DFT results

According to PET-OMAD-S (machine-learned potential), ordered MgSe0.2Te0.8 in I-4m2 has a volume of 32 Å³/atom.
According to vdW-DF, zincblende magnesium telluride (ε_[110] = -1.2%, uniaxial) has a volume of 35 Å³/atom. Measurements on unstrained MgTe (P63mc) find a volume of 32.42 Å³/atom (diffraction).
According to rVV10, F (elemental fluorine) in I4/m (remark: doubtful: two programs disagree under rVV10) has a volume of 15 Å³/atom.
At the r2SCAN meta-GGA level, Os3 V2 in I4/mmm shows a volume of 14 Å³/atom.
At the r2SCAN+SOC level, S2 Se1 Y3 in P-3m1 shows a volume of 22 Å³/atom.
According to DFT (PBEsol), Cu1 Ga1 Sn1 Zr1 in P-1 has a volume of 17 Å³/atom.
According to MACE-MPA-0 (machine-learned potential), Y6NbSe12 in R-3 has a volume of 27 Å³/atom.
According to DFT (PBEsol), Bi3 Ga1 In2 in Cm has a volume of 28 Å³/atom.
At the MACE-MPA-0 (machine-learned potential) level, B1 Fe6 Ge2 in P-62m shows a volume of 11 Å³/atom.
According to HSE06 hybrid DFT, InAlGaP2Sb in Cm has a volume of 25 Å³/atom.
At the DFT (PBEsol) level, LiMg2Ir3Ni3Ga3 in Imm2 shows a volume of 13 Å³/atom.
According to PET-OMAD-S (machine-learned potential), Cs1 H2 K1 Pd1 in I4mm has a volume of 24 Å³/atom.
At the EAM (force field) level, Au5 Pt1 in Cmmm ((100) biaxial strain, ε = -3.6%) shows a volume of 17 Å³/atom.
According to r2SCAN+SOC, Ca1 Cd3 La2 in P4/mmm has a volume of 30 Å³/atom.
According to BEEF-vdW, MgCd3SeTe3 in Amm2 has a volume of 35 Å³/atom.
At the DFT (PBEsol) level, Al1 As1 Ga2 N2 in P3m1 shows a volume of 14 Å³/atom.